{"formula": "lanthanum tungsten nitride La₂WN₄", "sg": "Fddd, No. 70", "xc": "vdW-DF2", "formation energy per atom [eV atom⁻¹]": -1.60}
{"formula": "Sr2PdZnN", "sg": "P4/mmm", "xc": "MS-B86bl", "volume per atom [Å³/atom]": 22.2}
{"formula": "Au1 Ba1 Ge1 Si2", "sg": "I4mm, No. 107", "xc": "r2SCAN meta-GGA", "DOS near E_F (about ±0.2 eV) [states/eV per atom]": 0.223, "Drude plasma energy ħω_p averaged over directions [eV]": 4.949, "intraband plasma energy for polarisation parallel to the basal plane [eV]": 5.865, "Drude ħω_p (c-axis component) [eV]": 2.163, "bulk resistivity × MFP, directional mean [10⁻¹⁶ Ω m²]": 19.76, "ρ_0λ within the basal plane [10⁻¹⁶ Ω m²]": 14.39}
{"formula": "TiCrN2", "sg": "P4/mmm", "xc": "r2SCAN meta-GGA", "density [g/cm³]": 5.760, "mean nearest-neighbor separation [Å]": 2.089, "mean bond length at the Ti site for 6-fold coordination [Å]": 2.097, "mean bond length at the Cr site for 6-fold coordination [Å]": 2.097}
{"formula": "B1 In2 P3", "sg": "I4̄m2, No. 119", "case": "-0.5% biaxial strain parallel to (001)", "xc": "r2SCAN meta-GGA", "(001) out-of-plane strain [%]": 0.365}
{"formula": "lead zinc selenide Pb₅ZnSe₆", "sg": "C2/m, No. 12", "xc": "HSE06 hybrid DFT", "Zn-site bond length averaged over the 6 nearest neighbours [Å]": 2.786}
{"formula": "Y6C3Se2S", "sg": "C2/m", "xc": "r2SCAN meta-GGA", "remark": "without LO-TO splitting", "highest phonon wavenumber at q = 0 (without LO–TO splitting) [cm-1]": 462}
{"formula": "Al3 B1 N4", "sg": "P4̄3m, No. 215", "xc": "r2SCAN meta-GGA", "softest optical mode frequency at q = 0 (negative if unstable) [cm-1]": 350.1, "one-third of the trace of the high-frequency dielectric tensor": 4.489, "orientationally averaged refractive index in the long-wavelength limit": 2.119, "refractive index difference n_e − n_o": 0.000}
{"formula": "LiAl2NbO6", "sg": "R3", "xc": "HSE06+BSE", "electron–hole binding energy of the lowest direct excitonic state [eV]": 1.134, "lowest bright exciton energy [eV]": 4.183, "index of refraction n at a wavelength of 589 nm accounting for electron-hole attraction": 2.109}
{"formula": "K2GeBr4", "sg": "C2/m", "xc": "BEEF-vdW", "computed smallest valence-to-conduction band gap at the same k-point [eV]": 2.659}
{"formula": "3R-MoSe2", "sg": "R3m", "case": "+1.5% uniaxial strain along [11-20]", "expt.": "MoSe2 (R3m): optical gap 1.54 eV (nanostructure, 1 layer, photoluminescence)", "xc": "rev-vdW-DF2", "computed band gap [eV]": 0.82}
{"formula": "ZnGa2SiAs4", "sg": "I-42m", "case": "+2% biaxial strain in the (100) plane, other dimensions held", "xc": "DFT (PBEsol)", "computed band gap [eV]": 0.46}
{"formula": "Rh-Zn-In compound RhZn₂In", "sg": "I4̄m2, No. 119", "xc": "DFT (PBEsol)", "softest optical mode frequency at q = 0 (negative if unstable) [cm-1]": 102.3, "phonon-limited basal-plane resistivity at 300 K [μΩ cm]": 21.57, "phonon resistivity ρ_ph parallel to c at T = 300 K [μΩ cm]": 29.63, "total EPC strength λ": 0.449, "mean free path l_e of conduction electrons at 300 K [nm]": 6.034}
{"formula": "MgHg3SeTe3", "sg": "Cm", "xc": "MACE-MPA-0+D3(BJ) (machine-learned potential)", "B_0 [GPa]": 40}
{"formula": "ordered Mg₀.₅Cd₀.₂₅Zn₀.₂₅Se", "sg": "R3m, No. 160", "case": "using the Mg₂CdZnS₄ cell parameters", "xc": "HSE06 hybrid DFT", "remark": "without LO-TO splitting", "highest phonon wavenumber at q = 0 (without LO–TO splitting) [cm-1]": 383}
{"formula": "Cu-Al compound CuAl₄", "sg": "R3̄m, No. 166", "xc": "DFT-LDA", "volume per atom [Å³/atom]": 14.7}